Computed values

cesium hexafluoroantimonate (CsSbF$_6$) (R$\bar{3}$), gap: HSE06, wavelength: 589, thickness: 500
functional: an independent-particle absorption spectrum (r2SCAN, shifted to HSE06's gap)
remark: on HSE06's gap
absorption coefficient at 589 nm: 0.00 per μm
maximum theoretical power conversion efficiency (PCE) of a solar absorber layer 500 nm thick: 0.0 %
n(589 nm): 1.45
birefringence (λ = 589 nm): 0.008
constringence: 89.5
lab value: refractive index 1.4 (powder, at 589 nm, in the basal plane, grain immersion in white light)

NiMgO$_3$ (R$\bar{3}$), gap: HSE06, wavelength: 589, thickness: 500
functional: an independent-particle absorption spectrum (r2SCAN, shifted to HSE06's gap)
remark: on HSE06's gap
absorption coefficient at 589 nm: 0.00 per μm
maximum theoretical power conversion efficiency (PCE) of a solar absorber layer 500 nm thick: 2.8 %
constringence: 7.5